Computed values

| formula | space group | lab value | method | result |
|---|---|---|---|---|
| monoclinic AuCsSe2Te | C2/c, monoclinic | - | HSE | calculated min. direct gap 1.587 eV; hole conductivity effective mass (directional harmonic mean) 0.431 m_e |
| In4NP2As | Pm | - | SG4 | volume 23.0 Å³ per atom |
| M'-type LuO4Ta | - | volume = 11.92 Å³/atom (diffraction) | MACE-MPA-0 (machine-learned potential) | volume 12.6 Å³ per atom |
| Mg8Te3Se5 | Cm | - | GW (G₀W₀@r2SCAN) | calculated min. direct gap 3.253 eV |
| CoAl2 | I4/mmm | - | GGA-PBEsol | bulk modulus B 153 GPa |
| BaMn2N3 | Cmcm | - | LDA | average DOS within approximately ±0.4 eV of the Fermi level 0.594 states/eV per atom |
| tetragonal O2SbSc2 | I4/mmm, tetragonal | - | SevenNet-l3i5 (machine-learned potential) | elastic modulus C11 120.4 GPa; elastic modulus C12 87.50 GPa; elastic modulus C13 21.53 GPa; elastic modulus C33 75.23 GPa; elastic modulus C44 -7.66 GPa |
| rhombohedral AuO2Sc | R-3m, rhombohedral | - | PBEsol+U | minimum optical phonon frequency ω_min at the Γ point (imaginary modes negative) 111.2 cm⁻¹; mean electronic dielectric constant ε∞ 7.725; static refractive index n(0) averaged over directions 2.779 |